First-principles data

formula & space group & case & theory & calculated smallest direct gap [eV] & measured \\
\hline
orthorhombic ordered Hf0.5Zr0.5O2 & Pmmn & (100) slab, thickness t = 3.6 Å & HSE06@PBE & 5.596 & - \\
rhombohedral ordered In0.8Ga0.2Sb & R3m & (11-20) slab, thickness t = 9.3 Å & DFT-PBE & 0.719 & bulk In0.8Ga0.2Sb (alloy, F-43m): band gap = 0.23 eV (polycrystal, 300 K, electrical and optical) \\
wurtzite BP & - & (10-10) slab, thickness t = 11.0 Å & TPSS & 1.524 & BP (F-43m): smallest direct gap = 4.25 eV (film, photo- and electroreflectance) \\
monoclinic ordered In0.25Ga0.5Al0.25P & Cm & (010) slab, thickness t = 3.9 Å & HSE06@PBE & 2.881 & - \\